Calculated properties

Task: estimate the an independent-particle absorption spectrum (r2SCAN+rVV10, shifted to G0W0's gap) result for MgBeSn₂As₄ (#82).
Answer: photon energy at which absorption reaches 1 per μm 1.48 eV, long-wave birefringence by independent particles 0.048, spread of the onset of absorption between polarisations 0.10 eV, long-wave refractive index by independent particles 3.20, electronic permittivity by independent particles 10.23 and calculated height of the onset of absorption above the band gap 0.07 eV

Q: What does HSE06+D3 give for GaAlAsP (R3m)?
A: The calculated band gap is 2.0 eV.

Task: estimate the DFT (r2SCAN) result for Ni₃Rh₅ (#65).
Answer: calculated band gap 0.0 eV

Task: estimate the DFT (r2SCAN) result for the (111) surface of Hf4N (Pm-3m).
Answer: surface energy 2.0 J/m²

Task: estimate the DFT (r2SCAN) result for the (001) facet of HfTa₂N (#129).
Answer: surface energy 2.0 J/m²

Q: What does DFT (r2SCAN) give for Mn₅As₄ (#36)?
A: The largest atomic moment is 3.99 μB, the magnetisation is 0.28 T, the size of the spin polarisation at Fermi level is 7 % and the lead of parallel spins over the best other order is -107 meV per magnetic atom.

Q: What does r2SCAN+rVV10 give for InGeAs (#44)?
A: The formation energy is -0.2 eV per atom.

Q: What does DFT (r2SCAN) give for the (210) facet of ordered Hf₀.₅Ti₀.₅W₂ (#216)?
A: The surface energy is 3.3 J/m².

Task: estimate the DFT (r2SCAN) result for the (111) facet of SrLaMgTaO₆ (#7).
Answer: surface energy 1.4 J/m²

Q: What does AMSET without the carriers' screening of phonons (r2SCAN's bands fitted to HSE06's, with spin-orbit coupling) give for AgZnGaS₃ (#8)?
A: The mobility of electrons at 600 K by AMSET is 84 cm²/(V s), the peak power factor with electrons at 600 K by AMSET is 4.0 μW/(cm K²), the Seebeck coefficient with 10¹⁹ electrons per cm³ at 600 K by AMSET is -193 μV/K, the peak figure of merit with electrons at 600 K for an assumed lattice is 0.20, the mobility of electrons at 600 K by AMSET along the second-best axis is 82 cm²/(V s) and the rate at which polar phonons scatter electrons in the pure crystal at 600 K is 88.7 per ps.

Q: What does PBE0, of the electrons alone, at long wavelengths give for Zr₃GeO₈ (#121)?
A: The birefringence is 0.074 and the refractive index is 2.113.

Task: estimate the DFT (PBEsol) result for Y₄Ga₂O (#11).
Answer: shear modulus 27 GPa and Young's modulus 72 GPa

Task: estimate the DFT (r2SCAN) result for Ni₆BeSi (#123).
Answer: net magnetic moment 0.2 μB per atom

Task: estimate the DFT (r2SCAN) result for the (001) surface of Ti2Te (C2/m).
Answer: surface energy 0.4 J/m²

Task: estimate the r2SCAN+rVV10 result for Ce5Sb4As (I4/mmm).
Answer: largest atomic moment 1.02 μB, magnetisation 0.00 T, size of the spin polarisation at Fermi level 0.00 % and lead of parallel spins over the best other order -10 meV per magnetic atom

As measured, CrVO4 (Cmcm) has a highest zone-centre phonon of 930 cm⁻¹ (powder, Raman spectroscopy).
Q: What does DFT (r2SCAN) give for orthorhombic CrVO4 (Cmcm) (remark: without LO-TO splitting)?
A: The highest zone-center phonon frequency is 938 cm⁻¹.

Q: What does hybrid DFT (HSE06) give for AgMg₂InSe₄ (#8)?
A: The calculated band gap is 1.2 eV.

Q: What does DFT (r2SCAN) give for the (210) facet of Ti₃Mn (#225) (remark: perhaps lowered by a distortion)?
A: The surface energy is 2.1 J/m².

Task: estimate the DFT (r2SCAN) result for Ag4Bi2O5 (Pnna).
Answer: net magnetic moment 0.0 μB per atom

Task: estimate the DFT (r2SCAN) result for LaNi₂Si (#63).
Answer: ratio of the second-greatest to the greatest of the three principal plasma energies 0.91, share of sunlight that a flat surface absorbs 42 %, transmittance of daylight through a film 10 nm thick 26 %, plasmonic quality −ε1/ε2 at 633 nm 0.06, reflectance at 633 nm 54 % and contrast of the reflectance between polarisations at 633 nm 10 points

Task: estimate the G0W0@r2SCAN result for ZrTe (#187).
Answer: lifetime of electrons at 2 eV by G0W0 6.8 fs, inelastic mean free path of electrons at 2 eV by G0W0 2.8 nm, inelastic mean free path of electrons at 5 eV by G0W0 1.0 nm, lifetime of holes at 2 eV by G0W0 7.2 fs and inelastic mean free path of holes at 2 eV by G0W0 2.8 nm

Q: What does optB86b-vdW give for Y2ScGe2 (P4/mbm)?
A: The volume is 22 Å³ per atom.

Q: What does r2SCAN+D4 give for Rh₃Al₄ (#166)?
A: The bulk modulus is 178 GPa.

In experiments on Cu3Al (phase not stated), the formation enthalpy is -16.8 kcal/mol (298 K).
Task: estimate the DFT (r2SCAN) result for Cu₃Al (#59).
Answer: formation energy -0.2 eV per atom

Task: estimate the Meep, on r2SCAN+rVV10 with the gap of HSE06 result for Ag₂₅Bi₃O₁₈ (#147).
Answer: wire-grid extinction ratio at 248 nm 36.0 dB and wire-grid transmittance at 248 nm 44 %

Task: estimate the hybrid DFT (HSE06) result for Bi₂O₂(SO₄) (#14).
Answer: formation energy -1.3 eV per atom

Q: What does DFT (r2SCAN) give for the (102) facet of Sr₂Cu₂ZnO₂S₂ (#139)?
A: The surface energy is 0.8 J/m².

Task: estimate the DFT (r2SCAN) result for Sc₃GeTe₂ (#166).
Answer: ratio of the second-greatest to the greatest of the three principal plasma energies 1, share of sunlight that a flat surface absorbs 59 %, transmittance of daylight through a film 10 nm thick 39 %, plasmonic quality −ε1/ε2 at 633 nm 0.00, reflectance at 633 nm 42 % and contrast of the reflectance between polarisations at 633 nm 17 points

Q: What does hybrid DFT (HSE06) give for MgFe₂PdO₆ (#146)?
A: The net magnetic moment is 0.0 μB per atom.

Q: What does hybrid DFT (HSE06) give for Ba₂HfS₄ (#139)?
A: The complexity factor of the electrons in HSE06 is 5.5, the electron mass in HSE06, in the lightest direction is 0.19 mₑ, the least vertical distance from the electrons' band to the next, near its edge, in HSE06 is 1.03 eV, the assured complexity factor of the electrons in HSE06 is 4.4, the assured density-of-states mass of the electrons in HSE06 is 0.76 mₑ and the least vertical distance from the electrons' band to the next, near its edge, in HSE06, up to 5 eV is 1.03 eV.

Q: What does AMSET (on HSE06's bands) give for BiSbS3 (Pnma)?
A: The mobility of electrons in the photodiode is 53.1 cm²/(V s) and the mobility of holes in the photodiode is 7.1 cm²/(V s).

Task: estimate the r2SCAN+rVV10 result for the (102) facet of In₄As₃S (#121).
Answer: surface energy 0.5 J/m²